DFT results

With r²SCAN+rVV10, we obtain for Li₃OCl (Pm-3m, cubic) a formation energy from the elements of -2.03 eV per atom. Calculations on H in an interstitial position (Hᵢ) in CaSm₄Pd₂Sb (I4/mcm, tetragonal) with r²SCAN (remark: 4f moments left out) yield a binding energy Eb of one inserted H atom of 1.02 eV, a volume change on inserting one H atom of 3.2 Å3 and a net spin moment change of the simulation cell after inserting one hydrogen atom of 0.00 μ_B. Calculations on Rh(HF₂)F₂ (P2₁/c, monoclinic) with r²SCAN yield a total magnetic moment per atom of 0.00 Bohr magnetons per atom. With r²SCAN, we obtain for KLiZnO₂ (I-4m2, tetragonal) a volume of 13.2 A^3/atom. Calculations on the (10-12) facet of YPt₂Sn (P6₃/mmc, hexagonal) with PET-MAD, on a structure that it relaxed and DFT didn't yield a MLIP adsorption energy E_ads of O at the MLIP-relaxed geometry of -1.12 eV, an energy of adsorption of CO from a machine-learning force field (MLFF) at the MLFF-relaxed geometry of -1.45 eV and a difference in adsorption energies (O minus CO) from geometry optimisation with a machine-learned force field of 0.32 eV. Calculations on Ru3Ir5P4 (P-43m) with r²SCAN yield a transport spin polarization (negative if minority spins dominate) of 0.0 %. Calculations on BiCuW₂O₈ (P-1, triclinic) with r²SCAN+rVV10 yield a calculated VBM–CBM gap of 1.28 eV. Measurements on it find a smallest direct gap of 1.97 eV (triclinic, powder, steady-state photoluminescence). With r²SCAN, we obtain for OsN2 (Pnnm) a formation energy from the elements of 0.45 eV per atom. With r²SCAN, we obtain for ScNbO₄ (P-1, triclinic) a volume of 14.8 A^3/atom. With HSE, we obtain for alpha-AlF₃ (R-3c, rhombohedral) a calculated smallest valence-to-conduction band separation at the same k-point of 10.71 eV. Experiment gives AlF3 (R-3c) a band gap of 11.0 eV (approximate value). Calculations on MgCd₂I₆ (P-31m, trigonal) with DD-RSH-CAM with spin-orbit coupling yield a calculated lowest direct band-to-band transition energy minus band gap in DD-RSH-CAM of 0.10 eV. Calculations on type-B CoSi₂ on silicon doped at 2.4 × 10²⁰ cm⁻³ with aluminum occupying 1/3 of the sites in plane 1 with PBEsol interface lineup with HSE06 bulk band edges including spin-orbit coupling yield an electron barrier height of 0.764 eV. With r²SCAN, we obtain for Ca₂₆CuS₂₇ (I4/mmm, tetragonal) a volume of 22.9 A^3/atom. With r²SCAN+rVV10, we obtain for the (110) facet of T1-Mo₅Si₃ a surface energy per unit area of 2.84 J/m². With HSE, we obtain for Rb₂Pb(SeO₃)₂ (R-3m, rhombohedral) a calculated VBM–CBM gap of 4.32 eV. With GGA-PBEsol, we obtain for Al₂GaInN₄ (2H polytype, 8 µm layer, dopant conc. 2E+15 cm⁻³) an energy relative to the phase-separated binaries of 67.5 meV/atom. With r²SCAN, we obtain for Cu₂Ga₂Al (P-3m1, trigonal) a formation energy from the elements of -0.08 eV per atom. Calculations on ZrSiTe (Cmcm, orthorhombic) with GGA-PBE yield a formation energy from the elements of -0.81 eV per atom. With r²SCAN, we obtain for InP: the InP(110) surface with 1 Cl, 1 S and 2 H added, structure 4789b2 an energy change from the start of -0.38 eV. Calculations on the (10-11) facet of PrPtP (P-6m2, hexagonal) with learned potential, on a structure that it relaxed and DFT didn't yield a MLIP adsorption energy E_ads of H at the MLIP-relaxed geometry of -0.73 eV, an energy of adsorption of CH₃ from a machine-learning force field (MLFF) at the MLFF-relaxed geometry of 0.13 eV and a difference in adsorption energies (H minus CH₃) from geometry optimisation with a machine-learned force field of -0.85 eV. Calculations on SmSF (Amm2, orthorhombic) with r²SCAN (remark: 4f moments left out) yield a total magnetic moment per atom of 0.00 Bohr magnetons per atom. With r²SCAN, we obtain for the (116) facet of ThCu₂Si₂ (I4/mmm, tetragonal) an electron work function of 3.90 eV. With PBEsol, we obtain for Al2O3: the α-Al2O3(0001) surface with 2 F, 2 O and 2 H added, structure 6cbada an energy change from the start of -5.14 eV. Calculations on Ru₂Rh₂Ga₃Sn₂ (Cmmm, orthorhombic) with r²SCAN yield a formation energy from the elements of -0.40 eV per atom. Calculations on Rh/Ru(0001) under −1% strain at 200 °C and 10 Pa with PBE yield an energy change of the most favourable swap with the second atomic layer of 0.33 eV, an activation energy for O + H of 1.13 eV, an activation barrier for OH + H of 0.76 eV and a log10 of the surface cleaning time in seconds of -0.77. Calculations on La₂O₂Te (I4/mmm, tetragonal) with HSE yield a calculated VBM–CBM gap of 2.77 eV. With HSE, we obtain for BiSI (P3m1) a calculated smallest valence-to-conduction band separation at the same k-point of 2.11 eV. In experiments on BiSI (Pnma), the smallest direct gap is 1.63 eV (room-temperature photoluminescence peak). Calculations on the (011) facet of YZn₂ (Imma, orthorhombic) with RPBE yield a RPBE energy barrier for dissociative chemisorption of NH₃(g) of 0.18 eV, a RPBE activation energy for NH₃* dissociation of 0.94 eV, a DFT-RPBE transition state energy for dissociative chemisorption of NH₃ of 0.18 eV, an adsorption energy of intact NH₃ (RPBE) of -0.76 eV and a RPBE dissociative adsorption energy of NH₃ (adjacent fragments) of -1.00 eV. Calculations on lithium-doped ZnTe containing 20 mol% MgTe, with a dopant concentration of 10^18 cm⁻³, after growth in 10^−1 bar of hydrogen at 800 °C and anion share 1 followed by annealing at 500 °C with HSE (33% exact exchange) defect energies in mass action yield a log₁₀(p/cm⁻³) of 17.74. With r²SCAN, we obtain for the (11-20) surface of La2LuScO6 (R3) a surface energy per unit area of 1.12 J/m². Calculations on HgSO₄ (Pmn2₁, orthorhombic) with r²SCAN+rVV10 yield a total magnetic moment per atom of 0.00 Bohr magnetons per atom. With GGA-PBE, we obtain for the (0001) facet of BaLa₄Y₅ (P-3m1, trigonal) an electron work function of 2.58 eV.